First-principles data

As measured, unstrained SrRuO3 (Pnma) has a saturation moment per atom of 0.32 μB. At the HSE03 level, SRO (SrRuO3) (Imma) (+1.5% biaxial strain in the (001) plane) shows a net moment of 0.40 μB/atom.
At the DFT-LDA level, LaSc2S4I (P4/mmm) shows an energy of formation of -1.96 eV/atom.
At the PET-OMat-S (machine-learned potential) level, TaRuIrCo (Pmmm) shows a volume of 14.0 Å³/atom.
According to GGA-PBEsol, lithium manganese phosphate (LiMnPO4) (Pnma) (+3% uniaxial strain along [001], other dimensions held) (remark: not the ground state) has a mean distance to the nearest neighbour of 1.718 Å, a shortest distance from O to its first shell of neighbours of 1.538 Å and a longest distance from O to its first shell of neighbours of 1.570 Å.
At the PET-OMat-S (machine-learned potential) level, FeSi-type ruthenium monosilicide (P213) shows a shear modulus (Hill average) of 86.82 GPa, a Young's modulus (Hill average) of 226.3 GPa, an elastic constant C11 of 260.4 GPa, an elastic constant C12 of 157.6 GPa, an elastic constant C44 of 123.3 GPa and a Poisson's ratio (Hill average) of 0.303.
According to PBE+U, Co2SeO4F2 (C2/c) has an energy of formation of -1.56 eV/atom.
In the lab, unstrained BaTiO3 (Pm-3m) shows a volume of 13.61 Å³/atom (diffraction). At the GGA-PBE level, cubic barium titanate (Pm-3m) (-4.5% biaxial strain in the (001) plane) shows a volume of 12.4 Å³/atom.
According to GGA-PBE, ordered In0.5Sc0.5N (P-4m2) (+1% biaxial strain in the (001) plane) has a calculated smallest direct gap of 2.041 eV.
At the WC level, Cu2AlGaO4 (P-3m1) (-3% biaxial strain in the (0001) plane) (remark: doubtful) shows a hole mass (harmonic mean over directions) of 1.839 m_e.
According to GGA-PBEsol, ordered Ga0.875Al0.125P (P-4m2) (-2.4% biaxial strain in the (001) plane) has a hole mass (harmonic mean over directions) of 0.230 m_e, an energy relative to the unstrained cell of 10.63 meV/atom and a mean in-plane stress, positive in tension of -3.623 GPa.
At the GGA-PBEsol level, wurtzite gallium arsenide (+1.5% biaxial strain in the (0001) plane, other dimensions held) shows a lowest optical phonon at the zone centre (negative if imaginary) of 54.38 cm⁻¹.
At the PET-OMAD-S (machine-learned potential) level, delta-WN (P-6m2) (-0.75% biaxial strain in the (0001) plane) shows a lowest optical phonon at the zone centre (negative if imaginary) of 465.2 cm⁻¹.
At the GGA-PBEsol level, a sheet of MnBiSbTe4 shows a lattice constant a of 4.214 Å, a mean distance to the nearest neighbour of 2.928 Å and a height between the outermost atoms of 10.66 Å.
At the GGA-PBEsol level, Li4TeO5 (P-1) (-1.5% biaxial strain in the (010) plane) shows a hole mass (harmonic mean over directions) of 2.012 m_e, an energy relative to the unstrained cell of 2.822 meV/atom and a mean in-plane stress, positive in tension of -2.941 GPa.
According to GGA-PBEsol, Sr2RuNbO6 (C2/m) (-2% uniaxial strain along [010]) has a lattice constant a of 9.731 Å, a lattice constant b of 5.467 Å, a lattice constant c of 5.676 Å, a density of 6.299 g/cm³, a mean distance to the nearest neighbour of 2.096 Å and a shortest distance from Nb to its first shell of neighbours of 1.968 Å.
At the PET-OMAD-S (machine-learned potential) level, A15 Nb3Rh (+0.8% biaxial strain in the (001) plane) shows an energy relative to the unstrained cell of 2.322 meV/atom and a mean in-plane stress, positive in tension of 2.734 GPa.